DFT results

LDA gives TiAu [No. 221] (same cell size and shape as TiPd) a net magnetic moment μ of 0.0 μB/atom.

PW91 predicts that a sheet of germanium selenide has a CBM depth below vacuum of 3.4 eV.

MACE-MPA-0 (machine-learned potential) predicts that RbGeBrI2 [No. 8] has a bulk modulus of 11 GPa.

LDA gives zirconia [No. 60] a theoretical band gap of 4.1 eV. Experimentally, ZrO2 (phase not stated) has a band gap of 5.8 eV.

revPBE gives delta-WN [P-6m2] a mean density of states in a window of roughly ±0.2 eV centred on EF of 0.509 states/eV per atom and a mean Fermi speed of 7.129 10⁵ m/s.

PBE predicts that ordered CoGe0.5Si0.5 [No. 14] has a volume per atom of 12 Å³ per atom.

GFN1-xTB (tight binding) predicts that SnSi2Ge3 [No. 119] ((001) plane strained biaxially by -1.5%) (remark: without LO-TO splitting) has a highest phonon wavenumber at q = 0 (without LO–TO splitting) of 350 1/cm.

PBE predicts that cubic Laves phase YCo2 has a mean density of states in a window of roughly ±0.2 eV centred on EF of 1.145 states/eV per atom, a spin polarization near EF of -66.90 % and a maximum atom-resolved spin moment of 1.165 μB.

PET-MAD-S 1.6 (machine-learned potential) gives ZrWS4 [No. 7] a lowest optical-branch frequency at the BZ center (negative for an imaginary mode) of 65.70 1/cm.

SevenNet-0 (machine-learned potential) gives MoPtNi [No. 44] (+1% axial strain in the [001] direction) a volume per atom of 14 Å³ per atom.

GLLB-SC predicts that SnSi3O8 [Cmmm] has a directionally averaged hole effective mass (harmonic mean) of 1.613 m_e.

PBEsol gives Ba2FeTe3 [No. 174] a ρ of 4.146 g/cm³, a nearest-neighbor distance averaged over all atoms of 2.815 Å, a cell parameter a of 8.153 Å, a c of 4.963 Å and a mean Fe-site bond distance (CN = 3) of 2.530 Å.

GFN1-xTB (tight binding) predicts that TaSi4C5 [No. 160] has a volume per atom of 12 Å³ per atom.

GFN1-xTB (tight binding) predicts that clausthalite (lead selenide) ((111) plane strained biaxially by +1%) has a volume per atom of 26 Å³ per atom. Experiment gives unstrained PbSe (Fm-3m) a volume of 28.67 Å³/atom (298 K, diffraction).

HSE06 gives CdPbSSe [No. 160] (under biaxial strain of +1.6% in the (0001) plane, other dimensions fixed) a theoretical band gap of 1.1 eV.

PBE0@PBE predicts that Au2ZnSiS4 [No. 121] (external pressure of 4 GPa) has a theoretical minimum vertical band gap of 2.140 eV.